Calculated properties

Compound & Space group & Case & Functional & Remark & Result & experimental value \\
\hline
tetragonal NbCo$_{2}$Cu & P4/mmm & in the NbRh$_{2}$Cu lattice & LDA & - & density of states within about 0.2 eV of the Fermi level 0.273 states/eV per atom; mean Fermi velocity 3.416 10⁵ m/s; largest spin moment on one atom 0.000 μB & - \\
MgHgTe2 & Pmn21 & - & PET-MAD-S 1.6 (machine-learned potential) & without LO-TO splitting & top optical phonon 265 cm⁻¹ & - \\
tetragonal ordered Zr$_{0.25}$Ti$_{0.75}$Cu & P4mm & in the ZrTi$_{3}$Au$_{4}$ lattice & r2SCAN & - & density of states within about 0.2 eV of the Fermi level 0.658 states/eV per atom & - \\
Cu2O & Pn-3m & at 2 GPa & PET-OMAD-S (machine-learned potential) & - & volume 12.4 Å³ per atom & Cu2O (Pn-3m) at ambient pressure: volume 12.96 Å³/atom (diffraction) \\
SrAgSi & P63/mmc & - & PET-MAD-S 1.6 (machine-learned potential) & without LO-TO splitting & top optical phonon 269 cm⁻¹ & - \\
scrutinyite (plumbic oxide) & - & +3.6% shear, axes [001] and [100] & PBEsol & without LO-TO splitting & top optical phonon 599 cm⁻¹ & unstrained PbO2 (P42/mnm): highest zone-centre phonon 653 cm⁻¹ (Raman) \\
monoclinic ordered Ge$_{0.125}$Si$_{0.875}$ & Cm & -2.4% (001) biaxial strain & LDA & without LO-TO splitting & top optical phonon 533 cm⁻¹ & - \\
monoclinic ordered InP$_{0.6}$As$_{0.2}$Sb$_{0.2}$ & Cm & +0.75% (001) biaxial strain & r2SCAN & - & lowest optical phonon at the zone centre (negative if imaginary) 44.46 cm⁻¹ & - \\
rhombohedral Ag$_{3}$InSnBi & R3 & - & OFR2 & - & calculated band gap 0.00 eV & - \\
hexagonal ZrPdSi & P$\bar{6}$2m & - & HSE06 & - & calculated band gap 0.00 eV & - \\
trigonal AlGeP & P3m1 & - & PBEsol & - & lowest optical phonon at the zone centre (negative if imaginary) 68.00 cm⁻¹ & - \\
cubic CaLaAgCu & F$\bar{4}$3m & - & LDA & - & volume 22.9 Å³ per atom & - \\